Simulation summary

At the MACE-MPA-0 (machine-learned potential) level, MgCdCu₃Si (space group P6₃mc) shows a ΔH_f of -0.14 eV atom⁻¹.

At the optPBE-vdW level, a (101̄0) slab of MgYPd₄Sn₂ (space group R3̄m) (6.7-Å-thick slab) shows a DOS within ~0.2 eV of E_F of 0.535 states/eV per atom.

At the r2SCAN meta-GGA level, the point defect P_Zn⁰ in Ca₂AgZn₂P₃ (space group P6₃/mmc) (supercell size: 48 atoms) shows an average outward relaxation of the first-neighbor shell around the defect of 0.094 angstrom and a greatest distance moved by any host atom of 0.150 angstrom.

According to r2SCAN meta-GGA, a neutral Ni vacancy (next to 8 Fe and 4 Mn) in Mn5Fe7Pd2Ni2 (space group Pm) (32-atom cell) has a DOS within ~0.4 eV of E_F of 0.766 states/eV per atom, a spin polarisation in the vicinity of the Fermi level of -48.73 %, a total magnetization of the cell of 77.56 μB and a largest on-site spin moment of 3.510 μB.

According to PET-OMat-S (machine-learned potential), Al substituting for Cr in Hf2CrN3 (space group P-3m1) (1 in 8) has a substitution energy of -0.88 eV.

According to DFT (PBEsol), a (100) slab of Ti₄Nb₄Zn (space group I4/mmm) (4.7-Å-thick slab) has a DOS within ~0.2 eV of E_F of 1.339 states/eV per atom.

According to N12, a (0001) slab of Mg₃Hf₃Zr (space group P6₃/m) (4.9-Å-thick slab) has an electron work function of 3.62 eV.

At the DFT (PBEsol) level, Cd₅Hg₇S₁₀Se₂ (space group Pm) shows a ΔE_mix vs. R3m Cd₆S₅Se and R3m Hg₆S₅Se of 2.923 meV atom⁻¹.

At the DFT (PBEsol) level, a (112̄0) slab of CdIn₄Sb₄S (space group R3m) (6.8-Å-thick slab) shows an E_surf of 0.41 J m-2.

At the B3PW91 level, the point defect Co_Al (15-fold site) in Fe₃Al₂Si₃ (space group P1̄) (substituted fraction x = 1/8) (remark: doubtful: the moment doesn't fit the electron count, so bands are partly filled on this k-mesh) shows a computed max. energy gap near E_F of 0.271 eV, a computed HOMO-LUMO gap of 0.000 eV, a total magnetization of the cell of 2.25 μB and a largest on-site spin moment of 2.036 μB. Measurements on undoped Fe3Al2Si3 (P-1) find a band gap of 0.18 eV (polycrystal, Arrhenius plot of resistivity).

According to HSE12, the point defect S_Se (site 2 of 4) in a sheet of Hf₂ZrTiSe₈ (substituted fraction x = 1/16) has a computed max. energy gap near E_F of 1.288 eV and a computed HOMO-LUMO gap of 1.288 eV.

At the r2SCAN meta-GGA level, the point defect Sb_Ag in RhAgF₆ (space group R3̄) (substituted fraction x = 1/4) shows a cell parameter a of 5.096 angstrom, a c lattice constant of 14.61 angstrom, a ⟨d_NN⟩ (dopant site, 6-fold coordination) of 2.186 angstrom and a relative change in volume per atom of 2.840 %.

According to MS1, the point defect Sn_Al (10-fold site) in NiAl₅ (space group I4/mcm) (substituted fraction x = 1/40) (remark: doubtful: it includes the strain energy of another functional's geometry) has a substitution energy of 0.97 eV.

According to DFT (PBEsol), the point defect Sr_Ba (3-fold site) in Ba₄O₃ (space group R3̄m) (substituted fraction x = 1/16) has a DOS within ~0.4 eV of E_F of 0.399 states/eV per atom.

According to r2SCAN meta-GGA, LaPd5Ag2 (space group C2/m) has a cell parameter a of 5.961 angstrom, a cell length b of 5.960 angstrom and a c lattice constant of 8.347 angstrom.

At the r2SCAN meta-GGA level, Ti substituting for Zr in Zr2Al3 (space group Fdd2) (1 in 12) shows a cell parameter a of 9.567 angstrom, a cell length b of 13.88 angstrom, a c lattice constant of 5.545 angstrom, a ⟨d_NN⟩ (dopant site, 13-fold coordination) of 3.050 angstrom and a relative change in volume per atom of -1.085 %.

According to rVV10, a free-standing 2D crystal of GeBiTe₃ (space group P3̄1m) (thickness of 2 layers) has a cleavage energy of 0.38 J m-2.

According to DFT (PBEsol), a (110) slab of W₂Cr (space group I4/mmm) (10.8-Å-thick slab) has a DOS within ~0.2 eV of E_F of 0.804 states/eV per atom.

According to DFT (PBEsol), C substituting for O (6-fold site) in Ba3SrNb2O9 (space group P-3m1) (1 in 18) has a total magnetization of the cell of 2 μB and a largest on-site spin moment of 1.140 μB.

According to HSE12s, LaAg₂Zn₂ (space group I4/mmm) has a computed VBM–CBM gap of 0.00 eV.

According to HSE06 hybrid DFT, N substituting for O (4-fold site) in LiScSi2O6 (space group C2/c) (1 in 24) has a computed max. energy gap near E_F of 3.345 eV, a computed HOMO-LUMO gap of 2.990 eV, a total magnetization of the cell of 1 μB and a largest on-site spin moment of 0.602 μB.

At the HISS level, CoNiCu₂ (space group R3m) shows a computed VBM–CBM gap of 0.00 eV.

According to HSE06 hybrid DFT, the point defect v_Mn⁰ (next to 2 Al, 6 Ga and 4 Mn) in Mn₃Ga₂Al (space group Cmmm) (36-atom host supercell, chemical potentials taken from the elemental phases) (remark: doubtful: it includes the strain energy of another functional's geometry) has an energy of formation of 0.05 eV.

At the DFT-LDA level, a (100) slab of gallium(III) arsenide (GaAs) (space group P4₂/mnm) (17.3-Å-thick slab) (remark: doubtful: it includes the strain energy of another functional's geometry) shows an E_surf of 0.53 J m-2. Experimentally, GaAs (F-43m) has a surface energy of 0.73 J/m² (single crystal, (110) face, indentation bend fracture).